First-principles data

tetragonal Ce2BiAlO6 in P4/mmm | MACE-MPA-0 (machine-learned potential) (remark: without LO-TO splitting) | highest Γ-point phonon frequency: 750 cm⁻¹
hexagonal close-packed Tm, (0001) biaxial strain, ε = -1.5% | GGA-PBE (remark: doubtful: the result may have an error that comes from the set-up or the analysis) | N(E) within ~0.2 eV of EF: 10.48 states/eV per atom | avg. Fermi velocity vF: 0.364 10⁵ m/s | spin polarization near the Fermi level: -92.78 %
W2CoPtP2 in Pmn21, -0.5% biaxial strain in the (001) plane | PET-MAD-S 1.6 (machine-learned potential) | strain energy: 0.746 meV/atom | average in-plane stress (tensile positive): -1.796 GPa
orthorhombic ordered Zr0.5Ti0.5O2 in Pmmm, +2% [001] uniaxial strain | GGA-PBE (remark: doubtful) | electron band mass: 1.11 m₀
cubic PbZrO3 | GGA-PBEsol | atomic volume: 14.2 Å³/atom [measured: PbZrO3 (Pbam): volume = 14.25 Å³/atom (300 K, diffraction)]
anatase-type SnO2 in I41/amd | B3LYP | calculated E_gap: 3.49 eV [measured: SnO2 (rutile, P42/mnm): band gap = 3.6 eV (direct, low temperature)]
orthorhombic HfTa2C3 in Immm, (001) biaxial strain, ε = +1.5% | GGA-PBEsol | longest Ta–neighbour distance in the first coordination sphere: 2.278 Å | strain perpendicular to the (001) plane: -0.826 %
wurtzite InN in P63mc | DFT-LDA | c44: 44.56 GPa | Hill-averaged Poisson ratio: 0.333 | estimated Vickers hardness (empirical correlation): 7.604 GPa | longitudinal sound velocity vl (polycrystalline): 5.372 km s⁻¹ | transverse sound velocity vt of the polycrystalline aggregate: 2.687 km s⁻¹ | ΘD (elastic): 361.2 K [measured: Knoop hardness = 1140 kgf/mm² (wurtzite), Debye temperature = 660 K (298 K); InN (P63mc): C44 = 55 GPa (film, grazing-incidence inelastic x-ray scattering)]